Computed values

With PET-OMAD-S (machine-learned potential), we obtain for orthorhombic WAs (Cmcm, no. 63) a volume of 15.7 Å3/atom. Calculations on orthorhombic SrHgGeSe$_{4}$ (Ama2, no. 40) with PET-OMat-S (machine-learned potential) yield a volume of 29.4 Å3/atom. As measured, it has a volume of 27.61 Å³/atom (293 K, diffraction).